As measured, GeS0.5Se0.5 (alloy, Pnma) has a band gap of 1.38 eV (polarised absorption and photoreflectance).
Q: What does HSE06@PBE give for ordered GeS0.5Se0.5 [Amm2]?
A: The calculated VBM–CBM gap is 1.15 eV.

Q: What does PBEsol give for Rb4HCl3 [P4/mmm] (-1.5% (100) biaxial strain, out-of-plane dimension fixed)?
A: The calculated VBM–CBM gap is 3.21 eV.

Task: estimate the PBEsol result for PtNiAl3 [P3m1].
Answer: density of states within about 0.2 eV of the Fermi energy 0.211 states/eV per atom

Experimentally, unstrained SiO2 (amorphous, fused silica) has a band gap of 9.0 eV (298 K).
Task: estimate the PW91 result for high cristobalite (silica) (+1% (110) biaxial strain).
Answer: calculated VBM–CBM gap 5.58 eV

Q: What does r2SCAN+rVV10 give for ZrGeTe [P4/nmm] (under uniaxial strain of +1.2% in the [001] direction) (remark: without LO-TO splitting)?
A: The highest-frequency Γ mode without LO–TO splitting is 237 cm^-1.

Experiment gives GaSe (P63/mmc) a band gap of 1.94 eV (photoconductivity onset).
Task: estimate the PBEsol+D3(BJ) result for 2H β-gallium selenide.
Answer: calculated VBM–CBM gap 0.80 eV

Task: estimate the LDA result for InY3Al2N6 [Cm].
Answer: electron effective mass 0.26 m_e

Q: What does rev-vdW-DF2 give for Pt2Mo-type VNi2 (under uniaxial strain of -1% in the [100] direction)?
A: The density of states within about 0.2 eV of the Fermi energy is 0.849 states/eV per atom and the mean Fermi velocity ⟨vF⟩ is 3.588 10⁵ m/s.

Q: What does PET-OMat-S (machine-learned potential) give for Pt3NiSi4 [P2_1/m]?
A: The softest optical mode frequency at q = 0 (negative if unstable) is 16.20 cm^-1.

Task: estimate the PBEsol result for a 2D form of WNbS4.
Answer: vacuum work function 5.95 eV

Q: What does PET-OMat-S (machine-learned potential) give for spinel MnIn2O4 (-1.5% (001) biaxial strain)?
A: The atomic volume is 13.6 Å^3/atom.

Task: estimate the PBEsol result for K2PdC2 [P-3m1] (-1.5% (10-10) biaxial strain).
Answer: ΔE vs. the undeformed cell 5.644 meV atom⁻¹ and avg. in-plane stress (+ = tension) -2.478 GPa

Q: What does PBE give for Hf3TiO8 [P-4m2] (on the lattice of Hf3ZrO8)?
A: The mean nearest-neighbour (NN) spacing is 2.036 angstrom and the average Ti-site bond length (4 nearest neighbors) is 2.003 angstrom.

Q: What does PBE give for Cs3InI3Br3 [R3m] (at 1 gigapascals)?
A: The calculated smallest valence-to-conduction band gap at the same k-point is 1.988 eV.

Q: What does MACE-MPA-0 (machine-learned potential) give for Mn3Co3Sn2 [P-4m2] (-2.4% (001) biaxial strain)?
A: The atomic volume is 13.7 Å^3/atom.

Q: What does PET-OMat-S+D3(BJ) (machine-learned potential) give for ordered Ge0.5Si2.5N4 [I-4]?
A: The formation energy per atom is -1.03 eV/atom.

As measured, Fe (Im-3m) has a bulk modulus of 173 GPa (α, bcc, single crystal, 298 K, derived from measured single-crystal elastic constants).
Task: estimate the PET-OMat-S (machine-learned potential) result for ferrite (iron) (initial space group Fmmm, No. 69).
Answer: bulk modulus B 123 GPa

Q: What does PBEsol give for Sr2ZnReO6 [Fm-3m]?
A: The net magnetization is 0.09 μB/atom.

Q: What does PBEsol give for LiCu2 [P-3m1] (remark: without LO-TO splitting)?
A: The highest-frequency Γ mode without LO–TO splitting is 404 cm^-1.

Q: What does PBE give for Si4GeSn3 [R3m] (remark: doubtful: it includes the strain energy of another functional's geometry)?
A: The formation energy per atom is 0.19 eV/atom.

Task: estimate the PBEsol result for ZrTaWC3 [P-3m1] (under uniaxial strain of -1.6% in the [1-100] direction).
Answer: strain averaged over the two transverse directions 0.423 %

Task: estimate the PBEsol result for InGaSb2 [P3m1].
Answer: atomic volume 31.6 Å^3/atom

Task: estimate the PET-OMat-S+D3(BJ) (machine-learned potential) result for MoSeTe [P-6m2] (P-6m2-type order, 0% pairs of dissimilar atoms).
Answer: atomic volume 21.8 Å^3/atom

Measurements on unstrained HgBr (I4/mmm) find a volume of 30.00 Å³/atom (diffraction).
Task: estimate the MACE-MPA-0+D3(BJ) (machine-learned potential) result for HgBr [I4/mmm] (+0.8% uniaxial strain along [100]).
Answer: atomic volume 31.6 Å^3/atom

Q: What does PBE give for GaAlAsSb [Pmm2] (-2.25% uniaxial strain along [100]) (remark: doubtful: so small a gap may close between the k-points)?
A: The calculated VBM–CBM gap is 0.04 eV.

Task: estimate the PET-MAD-S 1.6 (machine-learned potential) result for ScGaN2 [R-3m].
Answer: energy relative to the C2 ordering -23.35 meV atom⁻¹

Task: estimate the optB88-vdW result for SnCuO2 [P4mm].
Answer: bulk modulus B 37 GPa

Task: estimate the PBE result for IrCo2Pt [C2/m].
Answer: density of states within about 0.2 eV of the Fermi energy 1.182 states/eV per atom, mean Fermi velocity ⟨vF⟩ 3.240 10⁵ m/s, spin polarisation near the Fermi level -35.01 % and highest spin magnetic moment among all atomic sites 1.864 μ_B

Task: estimate the PBE0@PBE result for ordered K0.5Li0.5BiO3 [R32] (at 9 gigapascals).
Answer: calculated VBM–CBM gap 1.85 eV

When unstrained LiC (Immm) is measured, the highest zone-centre phonon is 1872 cm⁻¹ (powder, Raman at room temperature).
Task: estimate the MACE-MPA-0 (machine-learned potential) result for LiC [Immm] (-1% (001) biaxial strain) (remark: without LO-TO splitting).
Answer: highest-frequency Γ mode without LO–TO splitting 1766 cm^-1

Task: estimate the r2SCAN result for tetragonal perovskite SZO.
Answer: total energy with respect to the Pnma structure 9.39 meV atom⁻¹

When Ge (Fd-3m) is measured, the highest zone-centre phonon is 300.5 cm⁻¹ (diamond cubic, 300 K, micro-Raman spectroscopy).
Task: estimate the MACE-MPA-0 (machine-learned potential) result for germanium-I (remark: without LO-TO splitting).
Answer: highest-frequency Γ mode without LO–TO splitting 274 cm^-1